Computed values

calcium tungsten oxide(001) surface (I4_1/a, no. 88); r2SCAN+U; ionization energy: 7.86 eV
Hf2Sb2H(001) surface (P-4m2, no. 115); r2SCAN; work function Φ: 4.42 eV
Rb4ThO4 (rubidium thorium oxide) (C2/m, no. 12), (001) surface; r2SCAN; ionization energy: 1.52 eV
intermetallic Hf2Zn3Al (R-3m, no. 166); r2SCAN; cell volume per atom: 16.3 A^3/atom
alpha-selenium(IV) oxide; HSE06+D3; total magnetic moment per atom: 0.00 Bohr magnetons per atom
Ta2Ni3Ge (tantalum nickel germanide) (P6_3/mmc, no. 194); r2SCAN; cell volume per atom: 13.2 A^3/atom
LiHgAsO4(201) surface (Pnma, no. 62); r2SCAN; E_surf: 0.43 J m⁻²
CoTiAs2O6 (C2/c, no. 15); r2SCAN+U; compression modulus: 59 GPa
ErAsTe (Pnma, no. 62); r2SCAN; density: 8.27 g/cm^3; energy above the convex hull of competing phases: -3 meV per atom
CdGa4As4S(11-23) surface (R3m, no. 160); r2SCAN (remark: may be polar); E_surf: 0.81 J m⁻²
intermetallic LaPtAu (Pmma, no. 51); r2SCAN+rVV10; compression modulus: 110 GPa
iron(III) vanadate (Cc, no. 9); r2SCAN; cell volume per atom: 10.3 A^3/atom [experimental value: FeVO4 (Cmcm): volume = 11.86 Å³/atom (diffraction)]
CdIn5O8 (cadmium indium oxide) (F-43m, no. 216); r2SCAN; compression modulus: 146 GPa
Bi4O4Se3 (Amm2); HSE06; computed direct gap E_g^dir: 1.63 eV; computed E_gap with SO coupling: 0.76 eV
ZnGa2GeO6 (R3, no. 146); r2SCAN; formation enthalpy: -1.89 eV atom⁻¹
Tb3Ni6Ge2 (terbium nickel germanide) (Im-3m, no. 229); r2SCAN; formation enthalpy: -0.58 eV atom⁻¹
Zr3GaC2 (zirconium gallium carbide) (P6_3/mmc, no. 194), rich: C; PBEsol; surface formation energy of the most favourable termination of the easiest face at the C-rich extreme: 1.66 J m⁻²; C-rich-limit work function ϕ of the energetically favoured termination of the easiest-to-form face: 4.50 eV
SrRh2B2 (strontium rhodium boride) (Fddd, no. 70), temperature: 1600; PET-MAD, by classical dynamics; mean linear thermal expansion coefficient from 300 to 1600 K by molecular dynamics with a universal interatomic potential: 9.7 ppm/K
V12O29 (C2/m); r2SCAN+U; formation enthalpy: -2.29 eV atom⁻¹
Ir3Si2 (P-3m1), interstitial N; LDA; binding energy of a single interstitial N atom: -2.61 eV; effective volume of one added nitrogen atom: 7.6 Å³; change in total magnetic moment of the cell on adding one N atom: 0.00 μB
intermetallic FeCo4Ga5 (P4/mmm, no. 123); r2SCAN; G-modulus: 87 GPa; tensile modulus: 221 GPa
Gd2SCl4 (C2/c, no. 15); r2SCAN; computed E_gap: 3.06 eV
cubic magnesium nitride, neutral N vacancy defect, N-rich; r2SCAN; defect formation enthalpy ΔH_f: 3.87 eV
lithium arsenide (P6_3/mmc, no. 194); r2SCAN; compression modulus: 37 GPa
intermetallic Ta3W4(105) surface (I4/mmm, no. 139); r2SCAN; E_surf: 3.43 J m⁻²
spinel calcium chromite; r2SCAN+U; G-modulus: 46 GPa; tensile modulus: 125 GPa
Bi2PdO4 (P4/ncc); G0W0 with spin-orbit coupling; computed E_gap: 1.20 eV
BiInTeO6 (P321, no. 150); HSE06; computed direct gap E_g^dir: 3.67 eV; computed E_gap with SO coupling: 3.02 eV
intermetallic Er2FeGa8 (P4/mmm, no. 123); r2SCAN; formation enthalpy: -0.44 eV atom⁻¹
Fe6AlGe (iron aluminum germanide) (R-3m, no. 166); r2SCAN; highest magnetic moment on any atom: 2.68 μB; μ_0M: 1.78 T; magnitude of the spin polarisation of the Fermi-level density of states: 63 %; energy advantage of parallel spin alignment over the best alternative arrangement: 28 meV per magnetic atom
CsLiUF8 (cesium lithium uranium fluoride) (I-4, no. 82); HSE06; computed E_gap: 4.51 eV
Rh3Pb2Sb (rhodium lead antimonide) (Cmcm, no. 63), (100) surface; RPA, on RPBE's structures; CO adsorption energy (RPA): -1.28 eV